DFT results

- CdSbScS4 in I-4: PBE (remark: doubtful: it includes the strain energy of another functional's geometry) formation energy from the elements -0.78 eV atom⁻¹
- CoVO4 in #65: PBE density of electronic states g(E) within roughly 0.2 eV on either side of the Fermi level 0.463 states/eV per atom
- CdFeO2 in P4/mmm: PBEsol formation energy from the elements -0.80 eV atom⁻¹
- BiSbSe2Te in #160: PET-OMat-S+D3(BJ) (machine-learned potential) elastic stiffness constant C44 24.50 GPa
- CoZnO2 in #8: rigid-ion Morse (force field) elastic Debye temperature θ_D 378.9 K
- CuO in Cmce: LAK density of electronic states g(E) within roughly 0.2 eV on either side of the Fermi level 0.592 states/eV per atom
- HfO2 in #137: PBEsol (remark: without LO-TO splitting) highest-frequency Γ mode without LO–TO splitting 665 cm⁻¹; vs measured: HfO2 (P21/c): highest zone-centre phonon 773 cm⁻¹ (Raman scattering)
- KLaSn2O6 in #225: PBE formation energy from the elements -2.01 eV atom⁻¹
- CuGe2HfO5 in #156: PBE density of electronic states g(E) within roughly 0.2 eV on either side of the Fermi level 0.249 states/eV per atom, highest spin moment of any atom 0.000 Bohr magnetons
- Cr2Pt3P2 in #15: PBE highest spin moment of any atom 2.500 Bohr magnetons
- MgFe2O4 in I41/amd, +2.4% biaxial strain in the (100) plane: SevenNet-0 (machine-learned potential) average volume per atom 11.5 Å³ per atom; vs measured: unstrained MgFe2O4 (P4122): volume 9.98 Å³/atom (diffraction)
- NiFe in C2/m: PBEsol (remark: doubtful: it includes the strain energy of another functional's geometry) formation energy from the elements 0.02 eV atom⁻¹